DFT results

According to r²SCAN, V4AlC3 MAX phase (space group P63/mmc) has a highest mode slope of 3.4 cm-1/GPa, a highest mode Gruneisen parameter of 1.05, a least Gruneisen parameter of modes from 50 cm-1 of 1.0 and a bulk modulus of 231 GPa.
According to r²SCAN, Al2CO (space group R-3m) has a static permittivity of 14.
According to r²SCAN, Ca2OTe (space group P4/nmm) has an electron Frohlich coupling of 1.50, an electron polaron binding of 59 meV, an electron polaron mass of 0.49 m_e, a hole Frohlich coupling of 2.53, a hole polaron binding of 102 meV and a mean longitudinal polar phonon of 39 meV.
According to r²SCAN, gadolinium yttrium oxide (Gd3Y5O12) (space group P1) has an energy above hull of 1 meV/atom, a cohesive energy of 7.15 eV/atom and a density of 6.04 g/cm³.
At the r²SCAN+rVV10 level, ordered MnSe1.5S0.5 (space group Pm) (at 300 K) shows a cubic forces at classical thermal displacements percent of harmonic of 19, a four phonon percent of heat carrying phonons scattering of 5 and a tunnelling percent of conductivity of 0.00.
At the r²SCAN+rVV10 and r²SCAN level, RbBiSiS4 (space group P21/c) shows a mean longitudinal polar phonon of 23 meV.
According to r²SCAN, platinum rhodium fluoride (PtRhF6) (space group P-1) (at 300 K) has a lattice thermal conductivity within one 100 nm grain (a) of 8.3 W/(m K), a lattice thermal conductivity within one 100 nm grain (b) of 6.7 W/(m K) and a lattice thermal conductivity within one 100 nm grain (c) of 10 W/(m K).
At the r²SCAN+U level, BaW2O6 (space group C2/m) (at 300 K) shows a lattice thermal conductivity of 3.5 W/(m K), an isotopically pure lattice thermal conductivity of 3.6 W/(m K), a lattice thermal conductivity in 100 nm grains of 2.9 W/(m K), a lattice thermal diffusivity of 1.7 mm²/s, an isochoric heat capacity of 2.03 MJ/(m³ K) and a heat capacity weighted anharmonic linewidth percent of frequency of 2.3.
According to r²SCAN, ScCoAl5 intermetallic (space group P4/mmm) has a volume of 16 Å³/atom.
At the r²SCAN level, Cu2HgO4 (space group I41/a) shows a volume of 11 Å³/atom.
According to r²SCAN+U, MgTi2O4 (space group Imma) has a mean on site force constant (Mg) of 175 N/m, a mean on site force constant (Ti) of 275 N/m and a mean on site force constant (O) of 193 N/m.
At the r²SCAN+U level, KNiP3O9 (space group R3) (at 300 K) shows a cubic forces at classical thermal displacements percent of harmonic of 13, a four phonon percent of heat carrying phonons scattering of 10 and a tunnelling percent of conductivity of 7.
In experiments on PdSe2 (Pbca), the volume is 21.20 Å³/atom (diffraction). According to r²SCAN+rVV10, palladium selenide (PdSe2) (space group P21/c) has a volume of 22 Å³/atom.
At the r²SCAN + spin-orbit coupling level, silver copper niobium selenide (AgCu2NbSe4) (space group P-42m) shows a undoped Seebeck coefficient (900 K) of 161 μV/K.
At the r²SCAN + spin-orbit coupling level, electron transport in Ag3SbO4 (space group P4122) (remark: The undoped crystal's own electrons and holes change the coefficient by 10 μV/K or more up to 10¹⁸ per cm³ at 300 K, up to 10¹⁹ at 600 K and up to 10¹⁹ at 900 K, and the second set's often at heavier doping and lower temperature too. Those values hang on the gap, and on giving electrons and holes the same relaxation time. r2SCAN usually makes a gap too narrow. HSE06 gives these bands a gap of 1.04 eV) shows a highest power factor over relaxation time (300 K) of 2.6 ×10¹⁰ W/(m K² s), a highest power factor over relaxation time (600 K) of 7.2 ×10¹⁰ W/(m K² s) and a highest power factor over relaxation time (900 K) of 13 ×10¹⁰ W/(m K² s).
According to r²SCAN+rVV10, Zn2Sn2SbP3 (space group C2) (at 300 K) has a cubic forces at classical thermal displacements percent of harmonic of 18, a four phonon percent of heat carrying phonons scattering of 14 and a tunnelling percent of conductivity of 0.00.
According to HSE06 + spin-orbit coupling, electrons in La3PdGa5O14 (space group P321) (remark: The electrons are so heavy that they may hop rather than move in bands, which the calculation assumes) has a Seebeck coefficient at 600 K (doping 1e+18 per cm³) of -789 μV/K, a Seebeck coefficient at 600 K (doping 1e+19 per cm³) of -591 μV/K, a Seebeck coefficient at 600 K (doping 1e+20 per cm³) of -392 μV/K and a Seebeck coefficient at 600 K (doping 1e+21 per cm³) of -192 μV/K.
At the r²SCAN level, calcium vanadium nitride (Ca3VN3) (space group Cmcm) shows a highest phonon frequency of 831 cm-1, a highest longitudinal phonon frequency at gamma of 827 cm-1, a mean phonon frequency of 322 cm-1, a Debye temperature of the mean phonon frequency of 617 K, a widest phonon gap of 202 cm-1 and a zero point energy of 59.8 meV/atom.
At the r²SCAN+U+rVV10 level, FeSn2(BO3)2 (space group C2/m) (at 300 K) shows a median speed (heat carriers along the worst direction) of 1.3 km/s and a median lifetime (heat carriers along the worst direction) of 13 ps.
At the r²SCAN+U level, CoMn2SiO4 (space group Cm) (at 600 K) shows a cubic forces at classical thermal displacements percent of harmonic of 24, a four phonon percent of heat carrying phonons scattering of 22 and a tunnelling percent of conductivity of 26.
At the r²SCAN+rVV10 and r²SCAN level, magnesium indium aluminum telluride (MgInAlTe4) (space group I-4) shows a largest shear thickness coupling k2 of 0.9 %, a largest clamped film e31f of 0.15 C/m² and a largest harvesting figure of 0.24 GPa.
According to r²SCAN, HgZnS2 (space group Cm) has a strongest Raman line of 65 cm-1, a strongest Raman line percent of area of 28, a strongest Raman line efficiency of 760 ×10⁻⁹ per cm per sr, a total Raman efficiency of 2700 ×10⁻⁹ per cm per sr and a mean electronic permittivity of 7.09.
According to r²SCAN, α-Gd2NCl3 has a highest phonon frequency of 607 cm-1, a mean phonon frequency of 200 cm-1, a Debye temperature of the mean phonon frequency of 383 K, a widest phonon gap of 99 cm-1, a zero point energy of 37.1 meV/atom and an isochoric specific heat at 298 K of 0.311 J/(g K).
At the r²SCAN+rVV10 level, BiIn2Te4 (space group P4/nnc) (at 600 K) shows a lattice thermal conductivity within one 100 nm grain (a) of 0.43 W/(m K), a lattice thermal conductivity within one 100 nm grain (b) of 0.43 W/(m K) and a lattice thermal conductivity within one 100 nm grain (c) of 0.81 W/(m K).
According to r²SCAN+rVV10, ordered Hg0.5Zn0.5Te (space group Pna21) has a mean phonon frequency (Hg) of 60 cm-1, a mean phonon frequency (Zn) of 137 cm-1 and a mean phonon frequency (Te) of 113 cm-1.
According to r²SCAN, Zr2N2Se (space group P63/mmc) (at 300 K) has a median free path (heat carriers) of 44 nm, a median speed (heat carriers) of 3.1 km/s and a median lifetime (heat carriers) of 13 ps.
According to r²SCAN, hafnium manganese germanide (HfMn6Ge6) (space group P6/mmm) has a mean linear thermal expansion (1000 K) of 13.7 ppm/K.
According to r²SCAN + spin-orbit coupling, electron transport in CaB4O7 (space group Pmn21) has a highest power factor over relaxation time (300 K) of 6.2 ×10¹⁰ W/(m K² s), a highest power factor over relaxation time (600 K) of 14 ×10¹⁰ W/(m K² s) and a highest power factor over relaxation time (900 K) of 18 ×10¹⁰ W/(m K² s).
At the r²SCAN+rVV10 level, copper scandium telluride (CuScTe2) (space group C2/m) (at 300 K) shows a median free path (heat carriers) of 34 nm, a median speed (heat carriers) of 1.9 km/s and a median lifetime (heat carriers) of 15 ps.
At the r²SCAN+U level, strontium aluminum molybdenum oxide (Sr4AlMoO8) (space group Cmmm) shows a volume of 13 Å³/atom.
At the r²SCAN level, calcium copper ruthenium oxide (Ca2CuRuO6) (space group P21/c) (remark: may be too low, without LO-TO splitting) shows a highest phonon frequency of 661 cm-1.
At the r²SCAN level, In2Ga3P3S3 (space group Pmm2) (at 600 K) shows a cubic forces at classical thermal displacements percent of harmonic of 24, a four phonon percent of heat carrying phonons scattering of 33 and a tunnelling percent of conductivity of 5.